Calculated properties

Hf3Mo2N5 (Immm) by SevenNet-l3i5 (machine-learned potential) => heat of formation -1.17 eV/atom
RuNi (P4/mmm, No. 123) by DFT (LDA) => electronic DOS in a window of about ±0.2 eV centered on the Fermi energy 1.245 states/eV per atom, ⟨v_F⟩ 4.072 10⁵ m/s
YGa3 (Pm-3m) by rev-vdW-DF2 => volume per atom 19.2 Å³/atom
ZrHf3Se4Te4, 2D sheet, +3% biaxial strain in its plane by DFT (PBEsol) (remark: doubtful) => electron affinity (EA) 4.82 eV
NaCl-type HfC by DFT (LDA) => volume per atom 12.0 Å³/atom
InScN2 (P-4m2), -0.5% biaxial strain in the (001) plane by PBE0 => calculated minimum direct energy gap 3.693 eV
GaInN2 (P3m1, No. 156) by DFT (PBEsol) (remark: doubtful: the gap is so narrow that the bands may be inverted) => electron effective mass m* 0.05 m_e
half-Heusler HfNiSn (F-43m), -1.5% uniaxial strain along [111] by DFT (PBE) => lattice parameter along the a axis 6.101 Å, ρ_calc 10.41 g cm⁻³, mean nearest-neighbor separation 2.614 Å, smallest first-neighbour distance of nickel 2.612 Å, d_max from Ni to its first coordination shell 2.652 Å, average transverse strain 0.396 % [measured: unstrained HfNiSn (AgAsMg type, F-43m): density 10.5 g/cm³ (powder, X-ray density); unstrained HfNiSn (F-43m): a = 6.084 Å (diffraction)]
ZnMgO2 (P3m1, No. 156) by HSE06@PBE => calculated minimum direct energy gap 3.460 eV [measured: ZnMgO2 (alloy, P63mc): band gap 4.5 eV (film)]
MnFe2Si (Fm-3m) by PW91 (remark: not the ground state) => magnetic moment 0.75 μB/atom [measured: saturation moment per atom 0.44 μB (L2_1)]
SnTiSr2O6 (P4/mmm, No. 123) by DFT (PBE) => heat of formation -2.62 eV/atom
InB3N4 (P-6m2, No. 187) by r2SCAN+rVV10 (remark: doubtful) => electronic DOS in a window of about ±0.2 eV centered on the Fermi energy 0.108 states/eV per atom
Mg2GeSiN4 (P2_1, No. 4) by r2SCAN+rVV10 => direction-averaged hole mass m_h (harmonic mean) 1.601 m_e
perovskite KZnF3 (Pm-3m) by PET-OMAD-S (machine-learned potential) => volume per atom 13.3 Å³/atom [measured: volume 13.29 Å³/atom (diffraction)]
W4GaS8 (F-43m), +1.5% biaxial strain in the (001) plane, other dimensions held by vdW-DF2 (remark: doubtful: the average over energy may be far from the value at the Fermi level itself, and can even change the other way) => electronic DOS in a window of about ±0.4 eV centered on the Fermi energy 0.381 states/eV per atom
WO3 (P4/nmm, No. 129), -1.5% biaxial strain in the (100) plane by DFT (PBEsol) => cell parameter along the c axis 3.855 Å, ρ_calc 7.021 g cm⁻³, mean nearest-neighbor separation 1.837 Å, smallest first-neighbour distance of oxygen 1.778 Å, d_max from O to its first coordination shell 1.897 Å, strain along the (100) plane normal 1.368 % [measured: unstrained WO3 (P21/c): density 7.16 g/cm³ (specific gravity); unstrained WO3 (tetragonal, P4/nmm): a = 5.25, c = 3.915 Å (above 700 °C)]
ReWS3Se, 2D sheet by DFT (PBE) => lattice parameter along the a axis 3.184 Å, cell length b 5.557 Å, mean nearest-neighbor separation 2.421 Å, vertical distance between the top and bottom atoms 3.433 Å, smallest first-neighbour distance of selenium 2.517 Å, d_max from Se to its first coordination shell 2.548 Å
B2AsSb (P3m1, No. 156) by DFT (r2SCAN) => heat of formation 0.19 eV/atom
SnZrSrBaO6 (F-43m, No. 216), -0.8% biaxial strain in the (001) plane by DFT (PBEsol) => ρ_calc 6.380 g cm⁻³, mean nearest-neighbor separation 2.213 Å, smallest first-neighbour distance of oxygen 2.035 Å, d_max from O to its first coordination shell 2.075 Å, strain along the (001) plane normal 0.464 %
RuMoTi2 (P4/mmm, No. 123) by DFT (PBEsol) => lowest q = 0 optical phonon frequency ν_opt (minus sign if imaginary) 147.3 1/cm
Ga3Sr (Pm-3m, No. 221) by PBE+D3(BJ) => volume per atom 22.3 Å³/atom
TiCuO2 (R-3m, No. 166), +4.5% biaxial strain in the (0001) plane by WC => electronic DOS in a window of about ±0.2 eV centered on the Fermi energy 0.803 states/eV per atom, ⟨v_F⟩ 2.059 10⁵ m/s
Sr2TiNbO6 (P4/mmm) by DFT (LDA) => electronic DOS in a window of about ±0.2 eV centered on the Fermi energy 0.199 states/eV per atom, G_VRH 109.5 GPa, aggregate Young's modulus Y (VRH) 277.8 GPa, c11 338.4 GPa, c12 158.5 GPa, c13 103.4 GPa
NiCo2Mn (Pmm2, No. 25) by DFT (PBE) => heat of formation 0.05 eV/atom